HfZr2TiO8 in I-42m, +2% biaxial strain in the (001) plane by HSEsol -> theoretical smallest direct gap 5.138 eV
cubic LaKFr$_2$I$_6$ in Fm$\bar{3}$m by PBEsol -> theoretical smallest direct gap 3.359 eV
Na2TiF6 in P-62m by HSE03 -> theoretical smallest direct gap 5.769 eV
tetragonal TaScBa$_2$O$_6$ in I4/mmm, in the unit cell of Ba$_2$YTaO$_6$ by HSE06 -> theoretical smallest direct gap 4.498 eV [observed: unstrained TaScBa2O6 (Fm-3m): band gap = 4.66 eV (powder, diffuse reflectance)]
tetragonal Al$_2$GaIn$_2$As$_5$ in I$\bar{4}$m2 by GW (G₀W₀@HSE06) -> theoretical smallest direct gap 1.635 eV
CsRbNaAlH6 in F-43m, +1% biaxial strain in the (001) plane, other dimensions held by HISS -> theoretical smallest direct gap 4.076 eV
beta-HfBaP$_2$O$_8$, (0001) plane strained biaxially by -1.5% by AM05 -> theoretical smallest direct gap 4.619 eV
rhombohedral Al$_5$PAs$_3$Sb in R3m by HSE06 -> theoretical smallest direct gap 1.509 eV
tetragonal Ga$_3$InP$_2$Sb$_2$ in P$\bar{4}$m2 by GW (G₀W₀@r2SCAN) -> theoretical smallest direct gap 0.868 eV
titanium dioxide-II, +3.6% shear deformation between [001] and [100] by GFN1-xTB (tight binding) -> theoretical smallest direct gap 2.018 eV [observed: unstrained TiO2 (anatase, I41/amd): smallest direct gap = 3.5 eV]
tetragonal InAg$_2$BS$_4$ in I$\bar{4}$, (001) plane strained biaxially by +3%, remaining dimensions unchanged by GW (G₀W₀@HSE06) -> theoretical smallest direct gap 2.512 eV
TiSiC2 in P-4m2, -1% uniaxial strain along [001] by HSE06 -> theoretical smallest direct gap 1.113 eV
Ca6S5Se in C2/m, -3% uniaxial strain along [100], other dimensions held by evGW0@r2SCAN -> theoretical smallest direct gap 4.935 eV
tetragonal SnCa$_4$Te$_5$ in I4/mmm by HSE06 -> theoretical smallest direct gap 1.038 eV, hole mass (harmonic mean over directions) 0.113 m_e
rhombohedral PbCdO$_3$ in R$\bar{3}$ by HSE06 -> theoretical smallest direct gap 1.262 eV, hole mass (harmonic mean over directions) 1.286 m_e
monoclinic Li$_2$TeS$_3$ in Cc by HISS -> theoretical smallest direct gap 2.473 eV [observed: Li2TeS3 (P21/c): optical gap = 1.95 eV (at an unstated temperature, from the optical absorption spectrum)]
monoclinic SnZr$_2$S$_6$ in C2/m, in the unit cell of Zr$_2$TiS$_6$ by HSE06 -> theoretical smallest direct gap 1.806 eV
orthorhombic gallium(III) sulfide in Imm2 by HSE06 -> theoretical smallest direct gap 2.766 eV [observed: Ga2S3 (Cc): band gap = 3.2 eV]
monoclinic Cd$_2$I$_3$Cl$_3$ in C2, (001) plane strained biaxially by +3%, remaining dimensions unchanged by PBEsol -> theoretical smallest direct gap 2.417 eV
orthorhombic silica in C222$_1$, +3.6% shear deformation between [100] and [010] by DD-r2SCANH -> theoretical smallest direct gap 10.56 eV [observed: unstrained SiO2 (P42/mnm): optical gap = 8.75 eV (single crystal, 290 K, optical absorption threshold)]
trigonal diphosphorus triselenide in P$\bar{3}$m1 by HSE06+D3(BJ) -> theoretical smallest direct gap 0.750 eV
triclinic GaCl$_2$I in P$\bar{1}$, at a pressure of 2 GPa by r2SCAN+D4 -> theoretical smallest direct gap 3.548 eV
zinc metagermanate ilmenite by PBEsol -> theoretical smallest direct gap 2.534 eV
tetragonal germanium disulfide in I$\bar{4}$2d, in the unit cell of SiS$_2$ by DD-r2SCANH -> theoretical smallest direct gap 4.178 eV